DFT results

Ba2SrCa (space group F-43m) / LDA (remark: doubtful: it includes the strain energy of another functional's geometry) / enthalpy of formation 0.06 eV per atom
boron phosphide (space group P6₃/mmc) / rev-vdW-DF2 / volume per atom 17.3 Å³ per atom [lab value: BP (F-43m): volume = 11.77 Å³/atom (diffraction)]
SnGaBa₂As(100) surface (space group P2₁/m), 7.5 Å thick film / HSE12s+SOC / ionisation energy 3.07 eV
VPd3 (space group Pm-3m), Cd substituting for V, 1 in 8 / HSE06 (remark: doubtful: it includes the strain energy of another functional's geometry) / ΔE_sub -0.05 eV
1T-niobium disulfide, Sb_Nb, 1 out of 9 / mBEEF / DOS within ~0.4 eV of E_F 0.436 states/eV per atom
ScRhZn4 (space group F-43m), neutral Sc-on-Rh antisite, 24-atom cell, from the pure elements / PBEsol / formation energy 1.83 eV
hexagonal gallium telluride (space group P6₃/mmc), Zn_Te, 1 out of 16 / HSE06+D3(BJ) / theoretical ε(lowest unoccupied) − ε(highest occupied) 0.000 eV
Ga₂ZnTi₅(100) surface (space group I4/mmm), 7.9 Å thick film / r2SCAN / DOS within ~0.2 eV of E_F 1.072 states/eV per atom